TM run on ZrWC2 (space group P3, no. 143), vanadium substituting for zirconium (6-fold site), 1 in every 9 substituted (remark: doubtful: it includes the strain energy of another functional's geometry) finished: substitution energy = 0.69 eV
DFT (PBEsol) run on LaRuSn (space group C2/m), (001) surface, 19.9 Å film finished: calculated band gap = 0.00 eV
MS-PBEl run on Al2GeTe (space group I-42d, no. 122) finished: hole mass (harmonic mean over directions) = 0.237 m_e
DFT (r2SCAN) run on WSi5C6 (space group Pmm2), neutral C vacancy (site 2 of 4), 48-atom cell, from the pure elements finished: defect formation energy = 4.16 eV
DFT (PBEsol) run on PdAuSn6Sb2, (100)-oriented film, thickness ≈ 12 Å, indices referred to the ordered cell, In substituted for the outermost Sn (remark: doubtful: the cells may differ in a second way, such as a distortion that only some of them made, so their differences needn't come from the stated change) finished: work function = 4.09 eV
DFT-LDA run on NbPd(110) surface (space group P4/mmm, no. 123), film 11.8 angstroms in thickness finished: density of states within about 0.2 eV of the Fermi level = 0.887 states/eV per atom
DFT (r2SCAN) run on Nb2Fe(100) surface (space group I4/mcm, no. 140), film 12.0 angstroms in thickness finished: mean distance to the nearest neighbour = 2.496 Å, distance between the film's outermost nuclei = 10.64 Å, shortest distance between two atoms = 2.366 Å
DFT (PBEsol) run on Y3Cu2(110) surface (space group Cmmm, no. 65), film 8.5 angstroms in thickness finished: work function = 3.20 eV
hybrid DFT (HSE06) run on Ta3MnSe8 (space group Imm2, no. 44), phosphorus substituting for selenium (PSe) (site 4 of 4), 1 in every 16 substituted (remark: not the ground state) finished: net spin moment of the cell = 7.127 μB, largest spin moment on one atom = 3.632 μB
hybrid DFT (HSE06) run on CoCuAl (space group P21/m) finished: density of states within about 0.4 eV of the Fermi level = 0.247 states/eV per atom, spin polarisation near the Fermi level = -18.87 %, largest spin moment on one atom = 1.905 μB
hybrid DFT (HSE06) run on ordered GaAs0.6Sb0.4 (space group Cm, no. 8), neutral interstitial fluorine (F(i)), cell size N_atoms = 30 finished: calculated widest gap near the Fermi level = 0.495 eV, calculated gap between filled and empty levels = 0.000 eV [measured: GaAs0.6Sb0.4 (alloy, F-43m): band gap = 0.95 eV (298 K, E0 transition; flash-evaporated films and bulk samples, optical measurement)]
DFT (PBEsol) run on Ni6In2N (space group P4/mmm, no. 123), neutral interstitial hydrogen (H(i)), vs. pure elements, 36 atoms/cell finished: defect formation energy = -0.64 eV
vdW-DF-C09 run on Ti3TaSn2(10-10) surface (space group P-3m1, no. 164), film 12.1 angstroms in thickness finished: density of states within about 0.2 eV of the Fermi level = 0.970 states/eV per atom
r2SCAN+D3(BJ) run on Zr2Sn3S3Se7 (space group P1, no. 1) finished: lattice constant a = 3.758 Å, lattice constant b = 8.883 Å, lattice constant c = 11.94 Å
HISS run on Bi2CuO4(100) surface (space group I4/mmm, no. 139), film 7.8 angstroms in thickness finished: work function = 5.59 eV [measured: Bi2CuO4 (P4/ncc): work function = 5.79 eV (film, UPS secondary-electron cutoff)]
hybrid DFT (HSE06) run on Ir2Ni(001) surface (space group Pnma, no. 62), film 3.9 angstroms in thickness finished: calculated band gap = 0.00 eV
DFT-LDA run on CaPdCuGa(11-20) surface (space group R3m, no. 160), film 17.1 angstroms in thickness (remark: doubtful: it includes the strain energy of another functional's geometry) finished: surface energy = 1.25 J/m²
vdW-DF-C09 run on VCo2NiSi5(11-20) surface (space group P3m1, no. 156), film 3.8 angstroms in thickness (remark: doubtful: it includes the strain energy of another functional's geometry) finished: surface energy = 2.32 J/m²
hybrid DFT (HSE06) run on ordered In0.8Al0.2N (space group I-4m2, no. 119), carbon substituting for nitrogen (CN) (site 3 of 3), 1 in every 25 substituted finished: calculated widest gap near the Fermi level = 0.960 eV, calculated gap between filled and empty levels = 0.960 eV, net spin moment of the cell = 1 μB, largest spin moment on one atom = 0.408 μB
DFT (PBEsol) run on Pt4CuAl3 (space group Fmmm), (100) surface, 7.9 Å film finished: surface energy = 1.91 J/m²
DFT (PBEsol) run on BaMgO2(010) surface (space group Pnma, no. 62), film 6.9 angstroms in thickness (remark: doubtful: the cells may differ in a second way, such as a distortion that only some of them made, so their differences needn't come from the stated change) finished: calculated band gap = 2.29 eV
r2SCAN+rVV10 run on Co5Ni(10-10) surface (space group P-62m, no. 189), film 14.8 angstroms in thickness finished: work function = 4.48 eV
GFN1-xTB (tight binding) run on TaW3S5Se3 (space group P1), neutral S vacancy (site 2 of 5), 24-atom cell (remark: doubtful: the average over energy may be far from the value at the Fermi level itself, and can even change the other way) finished: density of states within about 0.4 eV of the Fermi level = 0.139 states/eV per atom
DFT (PBEsol) run on EuBi2O4Br (space group P4/mmm, no. 123), titanium substituting for europium (TiEu), 1 in every 4 substituted finished: lattice constant a = 3.873 Å, lattice constant c = 9.148 Å, mean distance from the doped site to its 8 nearest neighbours = 2.280 Å, change in volume per atom = -1.008 %